Calculations on delafossite AgInO2 (R-3m) with DFT-PBE yield a volume of 15.3 Å³/atom. When it is measured, the volume is 14.63 Å³/atom (diffraction).

With DFT-r2SCAN, we obtain for SiGe (I-4m2) a lattice constant a of 3.925 Å and a lattice constant c of 16.64 Å.

With DFT-PBEsol, we obtain for monoclinic Na3Li3CdBr8 (C2/m) a mean electronic relative permittivity of 3.349.

Calculations on an isolated sheet of monoclinic In6Te3Se2S (Cm) (2-layer slab) with DFT-r2SCAN yield a computed smallest direct gap of 1.170 eV.

With DFT-PBE, we obtain for the (11-20) facet of hexagonal NiCo2SiGe (P-6m2) (film thickness 7.6 Å) a density of states within about 0.2 eV of the Fermi level of 1.095 states/eV per atom.

Calculations on the (110) facet of cubic CoTi (Pm-3m) (film thickness 12.5 Å) with DFT-PBEsol (remark: doubtful) yield a surface energy of 1.92 J/m2.

Calculations on an isolated sheet of rhombohedral NbSe2 (R-3m) (4-layer slab) with PBE+D3(BJ) yield a mean distance to the nearest neighbour of 2.594 Å, a height between the outermost atoms of 22.38 Å and a mean spacing of the layers of 6.332 Å.

Calculations on cubic Sr6SnPbO2 (Fm-3m) with PBE+D3(BJ) yield a volume of 27.0 Å³/atom.

With DFT-PBE, we obtain for the (10-10) facet of wurtzite CdTe (film thickness 4.0 Å) a surface energy of 0.16 J/m2.

With vdW-DF-cx, we obtain for SnGeSb4Te8 (C2/m) a computed smallest direct gap of 0.148 eV.

With HSEsol, we obtain for a (100) thin film of Ru2GeSi (~10 Å thick) a work function of 4.66 eV.

With PET-OMAD-S+D3(BJ) (machine-learned potential), we obtain for tetragonal SrCaPBr (P4/mmm) a shear modulus (Hill average) of 29.88 GPa, a Young's modulus (Hill average) of 75.14 GPa, an elastic constant C11 of 84.34 GPa, an elastic constant C12 of 50.54 GPa, an elastic constant C13 of 13.77 GPa and an elastic constant C33 of 141.1 GPa.